## rhombohedral SnGeSc₄Se₈ (R3m)
PET-MAD-S 1.6 (machine-learned potential) results
cell volume per atom: 26.7 Å3/atom

## rutile NiO₂
DFT (LDA) results
cell volume per atom: 8.5 Å3/atom

## cubic SiO₂ (Ia-3d)
DFT-PBEsol results
cell volume per atom: 17.4 Å3/atom
experimental value: SiO2 (P3221): volume 12.54 Å³/atom (diffraction)

## rhombohedral Hg₂Mg₂SSe₃ (R3m), -1.5% [1-100] uniaxial strain
PET-OMAD-S (machine-learned potential) results
cell volume per atom: 26.4 Å3/atom

## tetragonal Na₂BrI (P4/mmm)
SevenNet-l3i5 (machine-learned potential) results
cell volume per atom: 31.4 Å3/atom

## monoclinic CrSbS₂ (C2/m)
DFT (r2SCAN) results
cell volume per atom: 21.0 Å3/atom

## orthorhombic Al₂NiSc (Cmcm)
DFT-PBEsol results
cell volume per atom: 15.6 Å3/atom

## triclinic C₅H₉Cl₄Hg₂NO₂ (P1)
rVV10 results
remark: doubtful: the cell isn't fully relaxed
cell volume per atom: 13.4 Å3/atom
experimental value: volume 13.73 Å³/atom (293 K, diffraction)